Simulation summary

C$_{2}$H$_{6}$Cl$_{5}$SeTa [Cmc2$_{1}$, No. 36], at a pressure of 0.5 GPa
functional: rev-vdW-DF2
harmonic mean of the directional hole effective masses: 5.245 m0

Li$_{2}$MnSnSe$_{4}$ [I$\bar{4}$, No. 82]
functional: HSE12s
net magnetization: 0.0 μ_B/atom

Ru, ε$_{biax}$ = -1.6% in the (0001) plane
functional: r²SCAN
remark: without LO-TO splitting
highest Γ-point phonon frequency: 255 cm^-1

Sr$_{2}$FePtO$_{6}$ [R$\bar{3}$, No. 148]
functional: SevenNet-0 (machine-learned potential)
cell volume per atom: 13 Å³/atom

Pb2LiCuS2F2 [P-4m2], -2.4% biaxial strain in the (001) plane
functional: CHGNet 0.3.0+D3(BJ) (machine-learned potential)
strain energy: 3.436 meV atom⁻¹
mean in-plane stress (negative in compression): -1.354 GPa

C6H8N3O5Re [P-1], at 2 GPa
functional: r²SCAN+rVV10
cell volume per atom: 9 Å³/atom
observed: C6H8N3O5Re (P-1) at ambient pressure: volume = 10.56 Å³/atom (292 K, diffraction)

CuAlOSe [P4/nmm], at 1 GPa
functional: HSE06
density of states N(E) averaged over approximately E$_{F}$ ± 0.2 eV: 0.106 states/eV per atom

Fe$_{3}$Pd [Immm, No. 71]
functional: mBEEF
remark: doubtful: it includes the strain energy of another functional's geometry
heat of formation: -0.1 eV atom⁻¹

scheelite-type YVO$_{4}$ [I4$_{1}$/a, No. 88], uniaxially strained by -3% along [001]
functional: DD-RSH-CAM
theoretical energy band gap: 5.7 eV
observed: unstrained YVO4 (I41/amd): band gap = 3.8 eV

Ba$_{3}$Sr$_{3}$Ir$_{3}$Al$_{2}$Ga [Cm, No. 8], uniaxially strained by +0.8% along [010]
functional: PBEsol
density of states N(E) averaged over approximately E$_{F}$ ± 0.4 eV: 0.834 states/eV per atom
strain energy: 0.116 meV atom⁻¹
applied uniaxial stress (σ > 0 for tension): 0.172 GPa

TaZr3SnO10 [R3m]
functional: LDA
theoretical energy band gap: 0.0 eV

CaCoNiGa$_{2}$ [P4$_{2}$/mmc, No. 131], cell parameters taken from CaCoNiSi$_{2}$
functional: PBEsol
R at 589 nm: 54.49 %
index of refraction at 589 nm: 2.508
absorption index k at 589 nm: 3.121
index of refraction at 193 nm: 1.738
absorption index k at 193 nm: 1.582

Mo$_{4}$Al [I4/m, No. 87]
functional: EAM (force field)
bulk elastic modulus: 180 GPa

W$_{3}$GaC$_{2}$ [P6$_{3}$/mmc, No. 194]
functional: TASK
theoretical energy band gap: 0.0 eV

RnF$_{3}$ [P2$_{1}$/c, No. 14]
functional: rVV10
remark: doubtful
harmonic mean of the directional hole effective masses: 4.612 m0

MgAl$_{2}$O$_{4}$ [R3m, No. 160], uniaxially strained by -2.4% along [11$\bar{2}$0]
functional: rigid-ion Morse (force field)
cell volume per atom: 9 Å³/atom
observed: unstrained MgAl2O4 (Fd-3m): volume = 9.87 Å³/atom (diffraction)